Computed values

When galena (lead sulfide) [Fm-3m, cubic] is calculated with PBEsol, the volume is 25.7 Å³/atom. When PbS (Fm-3m) is measured, the volume is 26.06 Å³/atom (250 K, diffraction).

We ran PBEsol on Ti2MoCN2 [I4mm, tetragonal] and found that its lowest optical phonon at the zone centre (negative if imaginary) is 148.9 cm⁻¹.

When cubic boron arsenide [F-43m, cubic] (at 12 GPa) is calculated with PBEsol (remark: without LO-TO splitting), the highest zone-center phonon frequency is 746 cm-1. In experiments on BAs (zinc blende, F-43m) at ambient pressure, the highest zone-centre phonon is 698 cm⁻¹ (single crystal, 294 K, Raman spectroscopy).

When BN (boron nitride) [F-43m, cubic] (at 4 GPa) is calculated with PBE+D3, the mean electron effective mass is 0.39 m_e.